vanadium cobalt silicide VCoSi in R-3m, neutral vanadium self-interstitial, 24 atoms per supercell, pure elements as reference | hybrid DFT (HSE06) (remark: doubtful: it includes the strain energy of another functional's geometry) | defect formation enthalpy ΔHf: -0.93 eV
zirconium oxide Zr3O in P6322, Mo-on-Zr substitution (MoZr), sublattice concentration 1/18 | r2SCAN+SOC (remark: doubtful: it includes the strain energy of another functional's geometry) | substitution energy: 1.67 eV
aragonite (CaCO3), (001) face, t_film = 11.9 Å | hybrid DFT (HSE06) | conduction band minimum below the vacuum level: 0.68 eV
HgZn4Te5 in I-4m2, S substituting for Te (site 1 of 3), 1 in 25 | DFT (r2SCAN) | lattice constant a: 4.354 Å | lattice parameter c: 31.04 Å | average bond length at the dopant site (4 nearest neighbors): 2.408 Å | volumetric strain based on volume per atom: -1.413 %
ε-InSe in P-6m2, Zr substituting for In (site 1 of 2), 1 in 16 | r2SCAN+D3(BJ) (remark: doubtful: the moment doesn't fit the electron count, so bands are partly filled on this k-mesh) | net μ_spin per cell: 0.778 μ_B | largest local spin magnetic moment μ_spin: 0.358 μ_B
YB2C in Pbam, (100) surface, 13.4 Å film | hybrid DFT (HSE06) | near-Fermi-level density of states (DOS, window half-width ≈ 0.2 eV): 0.146 states/eV per atom
molybdenum telluride MoTe2 in P-6m2, two-dimensional crystal, 1 ML | r2SCAN+rVV10 | conduction band minimum below the vacuum level: 3.90 eV [observed: MoTe2 (P63/mmc): electron affinity 4.14 eV (film, 5.6 nm, UPS valence edge combined with the Tauc gap)]
Fe4Ir7Ni intermetallic in P-3m1, Zn-on-Fe substitution (ZnFe) (site 2 of 2), 25% Zn substitution | DFT (LDA) | near-Fermi-level density of states (DOS, window half-width ≈ 0.4 eV): 1.117 states/eV per atom | DOS spin polarization near EF: 6.69 % | net μ_spin per cell: 6.047 μ_B | largest local spin magnetic moment μ_spin: 2.138 μ_B
Y5InAl4 intermetallic in P4/mmm | DFT (r2SCAN) | lattice constant a: 3.607 Å | lattice parameter c: 18.42 Å
Sr2RhGa intermetallic in R3m, (11-20) face, t_film = 8.6 Å | hybrid DFT (HSE06) (remark: doubtful: it includes the strain energy of another functional's geometry) | γ_surf: 0.63 J m⁻²
In2Al2N3Sb in Pm, Si substituting for N (site 3 of 6), 1 in 12 | DFT (r2SCAN) | substitution energy: 3.10 eV
ZrSeTe, neutral Te vacancy in a sheet, 48-atom cell | DFT (LDA) | WF: 5.07 eV
palladium platinum antimonide PdPt2Sb2 in R-3m | MACE-MPA-0 (machine-learned potential) | bulk elastic modulus: 114 GPa
YAP (YAlO3), Ti-on-Al substitution (TiAl), sublattice concentration 1/8 | DFT (r2SCAN) | substitution energy: 0.94 eV
Zn2InAl2 in I4/mmm | PET-OMat-S (machine-learned potential) | E_f: 0.07 eV per atom
chromium copper nitride Cr2CuN in Pmmn | hybrid DFT (HSE06) (remark: doubtful: the average over energy may be far from the value at the Fermi level itself, and can even change the other way) | near-Fermi-level density of states (DOS, window half-width ≈ 0.4 eV): 0.544 states/eV per atom
zinc bismuth oxide ZnBi2O6 in P-31m, neutral O vacancy (VO), cell size N_atoms = 27 | r2SCAN+D3(BJ) | theoretical largest Eg near the Fermi energy: 0.426 eV | theoretical HOMO-LUMO gap: 0.426 eV [observed: ZnBi2O6 (P42/mnm): band gap 1.8 eV (approximate, n-type conductor)]
MgZn2CdSSeTe2 in P1 | DFT (r2SCAN) | V/N: 27.1 Å³/atom
CoAl3 intermetallic in Cmcm, neutral Co vacancy (VCo), cell size N_atoms = 24 | MS1 | near-Fermi-level density of states (DOS, window half-width ≈ 0.4 eV): 0.311 states/eV per atom
ZrSc3Co8Al4 intermetallic in Pm-3m | hybrid DFT (HSE06) (remark: doubtful) | net magnetization: 0.58 μB per atom
TlAsF6 in R-3 | DFT-PBEsol | V/N: 15.6 Å³/atom
Pt3SSe3Te2 in Cm | HISS | near-Fermi-level density of states (DOS, window half-width ≈ 0.4 eV): 0.108 states/eV per atom
Cs2MnF2Cl4 (100) surface in I4/mmm, t_film = 13.8 Å | hybrid DFT (HSE06) | net magnetization: 0.33 μB per atom
La3Ru2Cu4 intermetallic in C2/m, (001) face, t_film = 8.0 Å | r2SCAN+SOC | γ_surf: 1.03 J m⁻²
Ba2HgAsSb (010) surface in P21/m, t_film = 4.7 Å | DFT-PBEsol | conduction band minimum below the vacuum level: 2.63 eV
Au2Cu3 intermetallic in I4/mmm, (110) face, t_film = 8.6 Å | DFT (r2SCAN) | near-Fermi-level density of states (DOS, window half-width ≈ 0.2 eV): 0.299 states/eV per atom
AgCu6 intermetallic in Immm, (110) face, t_film = 8.4 Å | DFT (r2SCAN) | near-Fermi-level density of states (DOS, window half-width ≈ 0.2 eV): 0.307 states/eV per atom
MnAgZn intermetallic in P4/nmm, (110) face, t_film = 3.9 Å | DFT-PBEsol | theoretical bandgap: 0.00 eV
SrAgSn6 intermetallic in P4/mmm | PET-MAD-S 1.6 (machine-learned potential) | V/N: 29.6 Å³/atom
CoPt2Ni intermetallic in I4/mmm, (100) face, t_film = 3.8 Å | DFT-PBEsol | γ_surf: 2.50 J m⁻²
RbBeCl3 in Cmc21, (010) surface, 13.7 Å film | HSE12s | theoretical bandgap: 6.49 eV
IrRh2Pt intermetallic in P4/mmm, (110) face, t_film = 9.6 Å | DFT (r2SCAN) | γ_surf: 2.69 J m⁻²